Computed values

## trigonal ordered W0.5Mo0.5SSe in P3m1, substitutional iodine on the sulfur site (next to 3 W), under +1.5% of biaxial strain in the (0001) plane, 1 in 8
PBE+D3(BJ) results
length of lattice vector a: 3.261 Å
unit-cell parameter c: 12.58 Å
⟨dNN⟩ (dopant site, 3-fold coordination): 2.773 Å
relative change in volume per atom: 1.790 %

## rhombohedral PTaC2 in R3m, (11-20) slab, 15.2 Å film
rev-vdW-DF2 results
remark: doubtful: it includes the strain energy of another functional's geometry
specific surface energy: 0.93 J m⁻²

## W5S6Se4 in Cm, sheet, 2 layers
DFT-r2SCAN results
remark: doubtful
ionisation energy: 5.30 eV

## monoclinic KAg3Se2 in C2/m, (110) slab, 4.2 Å film
SCAN results
theoretical bandgap: 2.43 eV
observed: bulk KAg3Se2 (C2/m): band gap = 1.0 eV (powder, UV-vis spectroscopy)